Formula & Symmetry & experimental value & Method & Result \\
\hline
PdAu3Sn6 & P3m1, No. 156 & - & DFT-r2SCAN & net moment 0.00 μB/atom \\
Zr2SiN3Cl3 & P31m & - & r2SCAN+rVV10 & net moment 0.00 μB/atom \\
MgB4 & Pnma & density 2.495 g/cm³ (pycnometry) & DFT-PBE & density 2.51 g/cm³; energy above competing phases -9 meV/atom; cohesive energy 5.44 eV/atom \\
Li3CrMnP2 & Pmm2, No. 25 & - & DFT-r2SCAN & net moment 0.00 μB/atom \\
RbNaMg2H6 & P4/mmm & - & r2SCANh & theoretical band gap 3.87 eV \\
KTe & I4/mcm, No. 140 & - & DFT-r2SCAN & net moment 0.00 μB/atom \\
cubic spinel ZnAl2S4 & - & band gap 3.5 eV (single crystal, 300 K, optical absorption edge) & HSE06 with spin-orbit coupling & theoretical band gap 3.44 eV \\
Sc3V2Pt3 & P63/mcm, No. 193 & - & DFT-r2SCAN & energy of formation -0.89 eV/atom \\
Gd2MgGa2 & P4/mbm, No. 127 & - & DFT-r2SCAN & density 6.63 g/cm³; energy above competing phases 25 meV/atom; cohesive energy 3.66 eV/atom; states at Fermi level 0.52 per eV per atom \\
Tl3LaBr6 & Pmc21, No. 26 & - & DFT-PBE & net moment 0.00 μB/atom \\
LiCoN & Pnma & - & DFT-HSE06 & theoretical band gap 1.12 eV \\
TiIF3 & Cmcm & - & DFT-HSE06 & theoretical least direct gap 0.90 eV \\